{"compound": "Sr2BiBr (strontium bismuth bromide)", "space_group": "R-3m", "method": "HSE06", "maximum zone-centre vibrational frequency of the computational cell [cm-1]": 132.5}
{"compound": "intermetallic BaMgPd2Zn2", "space_group": "P-3m1", "system": "+1% biaxial strain in the (11-20) plane", "method": "r2SCAN+SOC", "calculated energy band gap [eV]": 0.00}
{"compound": "AlAsIn3N3", "space_group": "Cm", "method": "HSE06", "volume per atom [Å^3/atom]": 16.5}
{"compound": "NiAs-type niobium monosulfide", "system": "+2% uniaxial strain along [1-100]", "method": "HISS", "electronic density of states near the Fermi level (within about 0.2 eV) [states/eV per atom]": 0.483, "mean Fermi speed [10⁵ m/s]": 7.433, "E_strained − E_unstrained [meV atom⁻¹]": 4.165, "uniaxial normal stress (compression negative) [GPa]": 4.483}
{"compound": "AsIn6P3Sb2", "space_group": "P1", "method": "PBEsol+D3", "remark": "doubtful: it includes the strain energy of another functional's geometry", "E_form [eV per atom]": -0.14}
{"compound": "TiTa2WN4 (titanium tantalum tungsten nitride)", "space_group": "P3m1", "method": "PET-OMAD-S (machine-learned potential)", "remark": "without LO-TO splitting", "highest Γ-point phonon frequency [cm-1]": 615}
{"compound": "intermetallic TiCu", "space_group": "Pmma", "method": "MACE-MPA-0 (machine-learned potential)", "volume per atom [Å^3/atom]": 14.4, "observed": "TiCu (P4/mmm): volume = 14.08 Å³/atom (diffraction)"}
{"compound": "Br6CsLi2Sb", "space_group": "R-3", "method": "PBEsol", "Debye temperature ΘD from the average sound velocity [K]": 135.5}